DFT results

Ti2ZnN MAX phase, point defect Ru_Zn, 1 out of 8 by HSE06 hybrid DFT -> density of states within about 0.4 eV of the Fermi level 0.408 states/eV per atom
VH4O2Cl2 in C2/m, neutral Cl interstitial, 45-atom cell by r2SCAN meta-GGA (remark: not the ground state) -> net spin moment of the cell 14 μB, largest spin moment on one atom 2.277 μB
La2PdCu3Sn4 in C222, orthorhombic, point defect Bi_Sn (site 2 of 3), 1 out of 12 by HSE03 -> density of states within about 0.4 eV of the Fermi level 0.364 states/eV per atom
TaW7 in Pm-3, cubic by SevenNet-0 (machine-learned potential) -> formation energy -0.13 eV/atom
(010)-oriented W7Ag surface in Cmmm, orthorhombic, film 4.4 angstroms in thickness by HSE06 hybrid DFT -> work function 4.60 eV
PbTi3O7 in P2_1/m, monoclinic, point defect Sb_Ti (site 3 of 3), 1 out of 12 by r2SCAN meta-GGA -> net spin moment of the cell 1 μB, largest spin moment on one atom 0.128 μB
Al5As3Se3 in Pm, monoclinic, point defect v_Al^0 (next to 4 As), 33-atom host supercell, chemical potentials taken from the elemental phases by SevenNet-l3i5 (machine-learned potential) -> formation energy 2.33 eV
M-YTaO4 in C2/c, Rh substituting for Y, 1 in 4 by mBJ -> calculated widest gap near the Fermi level 2.712 eV, calculated gap between filled and empty levels 2.712 eV; vs experiment: undoped YTaO4 (C2/c): band gap = 5.0 eV (transmittance)